Simulation summary

Formula  Space group  Case  Functional  Remark  V/N [Å³/atom]  lab value
Cr3AlN  Pm-3m  -  PBE  -  11.2  -
WVSi2  Pmm2  (010)-plane biaxial strain: +1.2%  PBE  -  14.3  -
K2MoCl3Br3  R3m  -  MACE-MPA-0 (machine-learned potential)  -  31.8  -
Sn3SSe2  I4/mmm  -  PBEsol  -  25.5  -
NaAsSTe  Pmm2  -  PBE  -  25.7  -
LaNi4B  P6/mmm  -  PBE  -  13.1  volume 13.90 Å³/atom (diffraction)
ScAlN2  R-3m  -  PBE  -  10.0  -
Al2S3 (dialuminum trisulfide)  R-3c  -  CHGNet 0.3.0 (machine-learned potential)  -  17.4  -
A15 Mo3Ga  Pm-3n  at 3 GPa  PBEsol  -  14.6  Mo3Ga (Pm-3n) at ambient pressure: volume 15.06 Å³/atom (65 K, diffraction)
ZrSi (zirconium monosilicide)  Fm-3m  -  LDA  -  18.6  ZrSi (Cmcm): volume 17.49 Å³/atom (diffraction)
ZrGeSi4N8  Pm  -  PBEsol  -  11.8  -
TaNb3O8  C2/m  at p = 5 GPa  PBEsol  -  11.4  -
MgI2 (magnesium diiodide)  R-3m  (0001)-plane biaxial strain: -2.4%  vdW-DF  -  35.6  unstrained MgI2 (P-3m1): volume 34.18 Å³/atom (150 K, diffraction)
MnHgTe2  R3m  -  PBEsol  not the ground state  32.2  -
TaNbC2  P-6  (0001)-plane biaxial strain: -1.5%  SevenNet-0 (machine-learned potential)  -  12.1  -
RbKSn2O3  R-3m  (0001)-plane biaxial strain: +0.5%  PBE  -  24.2  -
HfZrO4 (hafnium zirconate)  P-4m2  -  PBE  -  11.4  -
SnO2  P6222  -  PET-OMat-S (machine-learned potential)  -  23.1  SnO2 (P42/mnm): volume 11.91 Å³/atom (diffraction)
Co8GeSi7  R3  -  PBEsol  -  10.7  -
Pb3SnRu2O9  P4/mmm  (100)-plane biaxial strain: +1%  PBEsol  -  12.8  -
VCuI2F  C2/m  at 1.5 GPa  PBEsol  -  21.7  -
ZnS  P63/mmc  -  WC  -  16.4  ZnS (10-layer polytype, P63mc): volume 19.76 Å³/atom (diffraction)
NiCd2Al  Pm  -  MACE-MPA-0 (machine-learned potential)  -  18.1  -
SnBi  Fm-3m  -  optB86b-vdW  -  31.5  -